crystal  symmetry  system  experiment  method  result
MgNi2O3  P-3m1  -1% biaxial strain in the (0001) plane  -  PBEsol  net magnetic moment μ 0.67 μB/atom
BaCoFeAs$_2$  I$\bar{4}$m2, tetragonal  -  -  MACE-MPA-0 (machine-learned potential)  incompressibility 88 GPa
hexagonal-diamond Ge  P63/mmc  -  Ge (Fd-3m): volume 22.63 Å³/atom (298 K, diffraction)  Tersoff (force field)  V/N 22.6 A^3/atom
YAlN$_2$  P4/mmm, tetragonal  -  -  PBEsol  lowest zone-center optical phonon frequency (negative if imaginary) -308.9 1/cm
Zr3N4  Fd-3m  -  -  PET-OMAD-S (machine-learned potential)  formation energy -1.67 eV atom⁻¹
MgZnSSe  P3m1, trigonal  at the lattice parameters of CdZnSSe  -  HSE06@PBE  theoretical direct band gap 2.581 eV
MnFePdNi$_5$  Immm, orthorhombic  biaxially strained by +2.4% in the (010) plane, cell otherwise fixed  -  MACE-MPA-0 (machine-learned potential)  E(ε) − E(0) 18.19 meV atom⁻¹; average in-plane stress (tensile positive) 9.466 GPa
Pb2CuTeO6  #87  +1% (001) biaxial strain  -  PBE+U  net magnetic moment μ 0.10 μB/atom